Formula  Space group  Case  Theory  Result  experiment
TaWS2Te2  -  sheet  r2SCAN meta-GGA  lattice constant a 3.458 Å; lattice constant b 6.000 Å; mean distance to the nearest neighbour 2.535 Å; height between the outermost atoms 3.357 Å  -
HgNSe3  C2/m  -  PBE+D3(BJ)  lattice constant a 6.146 Å; lattice constant b 10.73 Å; lattice constant c 6.740 Å; density 6.991 g/cm³; mean distance to the nearest neighbour 2.055 Å; β of the conventional cell 105.3 °  -
WMoSe4  P-3m1  -1% uniaxial strain along [11-20]  PBE+D3(BJ)  lattice constant a 3.276 Å; lattice constant c 25.56 Å; density 8.380 g/cm³; mean distance to the nearest neighbour 2.527 Å; shortest distance from W to its first shell of neighbours 2.531 Å; longest distance from W to its first shell of neighbours 2.538 Å  -
GdPd4B4  P42/nmc  -  PBE+U  lattice constant a 5.407 Å; lattice constant c 7.682 Å  -
ZnSiN2  P3m1  -1.2% biaxial strain in the (0001) plane  DFT (PBE)  lattice constant a 3.036 Å; lattice constant c 5.298 Å; density 4.771 g/cm³; mean distance to the nearest neighbour 1.784 Å; shortest distance from Zn to its first shell of neighbours 1.951 Å; longest distance from Zn to its first shell of neighbours 2.118 Å  -
VNbCB  R3m  +1% uniaxial strain along [0001]  DFT (PBE)  lattice constant a 3.102 Å; lattice constant c 15.34 Å; density 6.495 g/cm³; mean distance to the nearest neighbour 2.166 Å; shortest distance from C to its first shell of neighbours 2.135 Å; longest distance from C to its first shell of neighbours 2.218 Å  -
TiSnS2Se2  C2/m  uniaxially strained by +1% along [010]  PBE+D3(BJ)  lattice constant a 13.08 Å; lattice constant b 3.616 Å; lattice constant c 6.436 Å; density 4.840 g/cm³; mean distance to the nearest neighbour 2.531 Å; shortest distance from S to its first shell of neighbours 2.459 Å  -
MgCoGeO4  Imma  (010) plane strained biaxially by +1%  DFT (PBEsol)  lattice constant a 5.929 Å; lattice constant b 5.828 Å; lattice constant c 8.418 Å; density 5.021 g/cm³; mean distance to the nearest neighbour 1.934 Å; shortest distance from O to its first shell of neighbours 1.866 Å  -
Al3PAs2  P3m1  (0001) plane strained biaxially by -1.2%  DFT (PBEsol)  lattice constant a 3.919 Å; lattice constant c 9.782 Å; density 3.340 g/cm³; mean distance to the nearest neighbour 2.400 Å; shortest distance from As to its first shell of neighbours 2.425 Å; longest distance from As to its first shell of neighbours 2.455 Å  -
LaCu2  P6/mmm  at a pressure of 6 GPa  DFT (PBEsol)  lattice constant a 4.215 Å; lattice constant c 3.578 Å; density 8.024 g/cm³; mean distance to the nearest neighbour 2.629 Å; shortest distance from Cu to its first shell of neighbours 2.433 Å; longest distance from Cu to its first shell of neighbours 2.433 Å  LaCu2 (P6/mmm) at ambient pressure: a = 4.346, c = 3.82 Å (300 K, powder X-ray diffraction)
Hf5Zr3N8  Cm  -  DFT (PBEsol)  lattice constant a 10.59 Å; lattice constant b 3.192 Å; lattice constant c 11.06 Å; density 11.53 g/cm³; mean distance to the nearest neighbour 2.239 Å; β of the conventional cell 100.1 °  -
InNbO4  Cmmm  -  DFT (PBEsol)  lattice constant a 6.763 Å; lattice constant b 6.979 Å; lattice constant c 3.135 Å; density 6.099 g/cm³; mean distance to the nearest neighbour 2.001 Å; shortest distance from Nb to its first shell of neighbours 1.953 Å  -
CoNiSi4  P4/mmm  at a pressure of 3 GPa  DFT (PBEsol)  lattice constant a 3.754 Å; lattice constant c 5.298 Å; density 5.114 g/cm³; mean distance to the nearest neighbour 2.289 Å; shortest distance from Co to its first shell of neighbours 2.285 Å; longest distance from Co to its first shell of neighbours 2.285 Å  -
RuAl2  I4/mmm  at 4 GPa  DFT (PBE)  lattice constant a 3.127 Å; lattice constant c 8.402 Å; density 6.268 g/cm³; mean distance to the nearest neighbour 2.587 Å; shortest distance from Al to its first shell of neighbours 2.587 Å; longest distance from Al to its first shell of neighbours 3.127 Å  RuAl2 (Fddd) at ambient pressure: density = 6.206 g/cm³ (X-ray)
CrAl3O6  R3  -  DFT (PBE)  lattice constant a 4.873 Å; lattice constant c 13.27 Å; density 4.179 g/cm³; mean distance to the nearest neighbour 1.889 Å; shortest distance from Cr to its first shell of neighbours 1.977 Å; longest distance from Cr to its first shell of neighbours 2.023 Å  -
CsRb2Fe3F9  P63/mmc  -  PBE+U  lattice constant a 6.201 Å; lattice constant c 14.66 Å  -